Compound  Symmetry  Theory  Finite-temperature volume V at 300 K (DFT-PBEsol, vibrations included) [A^3/atom]  experiment
Na3AlF6  P-31c  PBEsol, at 300 K with vibrations  13.51  Na3AlF6 (P21/c): volume = 11.74 Å³/atom (diffraction)
Er2AlSi2  Immm  PBEsol, at 300 K with vibrations  19.47  volume = 19.56 Å³/atom (diffraction)